Computed values

According to r2SCAN, a neutral missing Hf atom (v_Hf) (site 2 of 3) in Hf5N8Sc3 (space group R-3m) (32 atoms/cell) has a N(E) within ~0.4 eV of EF of 0.197 states/eV per atom. At the HSE06 level, a Ge-for-Bi substitution (Ge_Bi) in BiClO2Pb (space group P21/m) (substituted fraction x = 1/8) shows a calculated largest energy gap near the Fermi level of 2.034 eV, a calculated gap between the highest occupied and lowest unoccupied levels of 2.034 eV, a net spin magnetic moment per cell of 1 Bohr magnetons and a maximum local spin moment of 0.187 Bohr magnetons. Experiment gives undoped BiClO2Pb (alloy, I4/mmm) a band gap of 2.55 eV (optical absorption edge). At the HSE06 level, the (100) surface of Y2PdGe2 (space group P4/mbm) (10.1 Å film) shows a calculated band gap of 0.00 eV. According to r2SCAN, a neutral missing Se atom (v_Se) (3-fold site) in a sheet of Al2Mg2S2Se3 (36 atoms/cell) has a calculated largest energy gap near the Fermi level of 0.632 eV and a calculated gap between the highest occupied and lowest unoccupied levels of 0.632 eV. According to r2SCAN, P substituting for Sn in half-Heusler TaCoSn (space group F-43m) (1 in 8) has a lattice parameter a of 5.877 Å, a mean dopant–neighbour distance over the 4 closest atoms of 2.413 Å and a ΔV_atom/V_atom of -2.240 %. According to HSE06+D3(BJ), HfSn4S6Se4 (space group P3m1) has a calculated largest energy gap near the Fermi level of 0.984 eV and a calculated gap between the highest occupied and lowest unoccupied levels of 0.984 eV. At the DD-r2SCANH level, a neutral missing Te atom (v_Te) (next to 1 Mg and 3 Zn) in MgS2Te2Zn3 (space group Pm) (32 atoms/cell) shows a calculated largest energy gap near the Fermi level of 2.629 eV and a calculated gap between the highest occupied and lowest unoccupied levels of 2.629 eV. At the r2SCAN+rVV10 level, GeBi2S2Te2 (space group R3m) (remark: doubtful) shows a CBM effective mass of 0.22 m_e. According to r2SCAN+rVV10, the Ga3InN4 (100) surface (space group I-42m) (t_film = 6.9 Å) has an ionization potential of 5.08 eV. At the PET-OMat-S (machine-learned potential) level, a Co-for-Pt substitution (Co_Pt) in PtSi3Y2 (space group P6/mmm) (substituted fraction x = 1/4) shows a ΔE_sub of 1.25 eV. At the r2SCAN level, Co2PdPtSi2 (space group P4mm) shows a formation energy per atom of -0.48 eV/atom. According to r2SCAN, HfN2U (space group P4/mmm) has a N(E) within ~0.4 eV of EF of 0.859 states/eV per atom, a shear modulus (VRH average) of 138.5 GPa, a Hill-averaged Young's modulus of 352.9 GPa, an E_mix (ref. UN and HfN, both Fm-3m) of 60.80 meV/atom, a Voigt-Reuss-Hill Poisson ratio ν_VRH of 0.275 and a speed of sound (longitudinal, polycrystalline) of 5.575 km s⁻¹.